With GGA-PBEsol, we obtain for AlAs6Ga3In2 (P1, No. 1) (-2.4% equibiaxial strain in (001)) (remark: doubtful: it relaxed to a cell whose proportions differ from the given one's by over 8%) a volume per atom of 24 A^3/atom.
With PET-MAD-S 1.6 (machine-learned potential), we obtain for GeMoSi3Ti (C2, No. 5) a volume per atom of 14 A^3/atom.
Experiment gives Ge (Fd-3m) a volume of 22.64 Å³/atom (298 K, diffraction). With GGA-PBEsol, we obtain for simple cubic Ge (Pm-3m, No. 221) a volume per atom of 19 A^3/atom.
Calculations on Cl3NaTl (Fm-3m, No. 225) with rSCAN yield a volume per atom of 34 A^3/atom.
Calculations on Mo2GeSi3 (Amm2) (-0.8% uniaxial strain along [100]) with GGA-PBEsol yield a volume per atom of 14 A^3/atom.
Experimentally, MgO3Si (Pbca) has a volume of 10.42 Å³/atom (diffraction). With rigid-ion Morse (force field), we obtain for MgO3Si (C2/m, No. 12) a volume per atom of 9 A^3/atom.
Calculations on O6Ti2Zr (C222, No. 21) with GGA-PBEsol yield a volume per atom of 21 A^3/atom.
Calculations on TaW3 (Ama2, No. 40) with MACE-MPA-0 (machine-learned potential) yield a volume per atom of 17 A^3/atom.
With r2SCAN+D4, we obtain for As2GaIn2P (Cm, No. 8) (-1% equibiaxial strain in (001)) a volume per atom of 25 A^3/atom.
Calculations on Pb3MgS4 (R-3m) with GGA-PBEsol yield a volume per atom of 24 A^3/atom.
Calculations on Co3RuSi8 (C2/m, No. 12) with GGA-PBE yield a volume per atom of 13 A^3/atom.
Calculations on FeGeNiV (F-43m, No. 216) with GGA-PBE (remark: doubtful) yield a volume per atom of 12 A^3/atom.